MACE-MPA-0 (machine-learned potential) gives orthorhombic ReCrO4 in Immm (+2.25% [001] uniaxial strain) an average volume per atom of 11 Å³ per atom. Experimentally, unstrained ReCrO4 (C2/m) has a volume of 10.23 Å³/atom (diffraction). PET-OMat-S (machine-learned potential) gives rhombohedral ReMnPt4Ga2 in R-3m an average volume per atom of 15 Å³ per atom. PBE gives cubic lanthanum(III) hydride (-0.5% [110] uniaxial strain) an average volume per atom of 11 Å³ per atom. PET-OMat-S (machine-learned potential) predicts that orthorhombic manganese monoarsenide in Pnma has an average volume per atom of 14 Å³ per atom. PBE predicts that monoclinic ordered PtGe0.25Si0.75 in Pm has an average volume per atom of 16 Å³ per atom. PBEsol gives hexagonal indium mononitride in P6_3/mmc an average volume per atom of 13 Å³ per atom. When InN (P63mc) is measured, the volume is 15.39 Å³/atom (diffraction). PBE gives monoclinic ordered Ga1.5Al0.5NAs in Cm an average volume per atom of 18 Å³ per atom. LDA gives cubic Sr2TiMnO6 in Fm-3m an average volume per atom of 11 Å³ per atom.